DFT results

| Compound | Symmetry | Case | Theory | Remark | Result | observed |
|---|---|---|---|---|---|---|
| Co₂LaGe₂ | I4/mmm | (101) slab, t_film = 11.4 Å | r²SCAN | - | work function 4.5 eV | - |
| griceite (lithium fluoride) | - | (110) slab, t_film = 12.9 Å | rSCAN | - | E_vac − E_CBM 0.7 eV | LiF (Fm-3m): electron affinity = 1 eV (nanostructure, 15 nm nanocrystalline film on Si(001), not epitaxial, (e) |
| ordered Mg₀.₅Zn₁.₅Sn₀.₅Si₀.₅O₄ | R3m | - | r²SCAN | - | enthalpy of formation -2.1 eV/atom | - |
| Pd₂CuPAs | Pmm2 | - | GGA-PBEsol | - | density of states within about 0.4 eV of the Fermi energy 0.583 states/eV per atom; energy of mixing ΔE_mix (reference states: Cu₃PAs and Pd₃PAs, both in space group Pmm2) 18.85 meV per atom | - |
| Sn₂GeSe₆ | P-31m | 2D slab, 2-layer | HSE06@PBE | - | calculated electronic band gap 0.9 eV | - |
| NbSiC2 | R3m | (11-20) surface, 4.8 Å film | AM05 | doubtful: it includes the strain energy of another functional's geometry | E_surf 2.0 J m⁻² | - |
| Co₃Ti₃Ge₂Si | P-6 | arsenic substituting for germanium (As(Ge)) (next to 3 Co and 6 Ti), with 16.7% arsenic | GGA-PBE | - | density of states within about 0.4 eV of the Fermi energy 0.768 states/eV per atom | - |
| PtLaGe | I4₁md | (110) slab, t_film = 6.1 Å | GGA-PBE | - | density of states within about 0.2 eV of the Fermi energy 0.712 states/eV per atom | - |
| ZrCoP₂ | P4/nmm | (100) slab, t_film = 7.2 Å | GGA-PBE | - | E_surf 1.6 J m⁻² | - |
| TiGeSi | F222 | (110) slab, t_film = 4.3 Å | GGA-PBE | - | E_surf 1.6 J m⁻² | - |
| wurtzite cadmium(II) sulfide | - | (11-20) slab, t_film = 4.1 Å | HSE06@PBE | - | E_vac − E_CBM 3.6 eV | CdS (P63mc): electron affinity = 4.66 eV (photoemission ionisation energy minus band gap) |
| SnTiS₄ | Imma | (110) slab, t_film = 5.1 Å | PET-OMat-S (machine-learned potential) | - | E_surf 0.2 J m⁻² | - |
| NaAg3Ge2S6 | P1 | - | r²SCAN | - | theoretical density 4.141 g/cm^3; mean distance to the closest neighbouring atom 2.320 Å; unit-cell edge length a 6.326 Å; b-axis lattice constant 7.019 Å; unit cell dimension c 7.053 Å; average bond length from Ag to its 4 closest atoms 2.578 Å | - |
| Zr2SSe2Te | Pm | sheet, 1 layer | PBE+D3(BJ) | doubtful | density of states within about 0.2 eV of the Fermi energy 0.126 states/eV per atom | - |
| Sn₂HfGeO₈ | Cmm2 | bismuth substituting for tin (Bi(Sn)) (site 1 of 2), site fraction 1/4 | mBJ | doubtful | net spin magnetic moment per cell 0.500 μB; largest atomic spin magnetic moment 0.080 μB | - |
| Li₄SrCTe | R3m | - | r²SCAN+D3(BJ) | doubtful: it includes the strain energy of another functional's geometry | enthalpy of formation -0.3 eV/atom | - |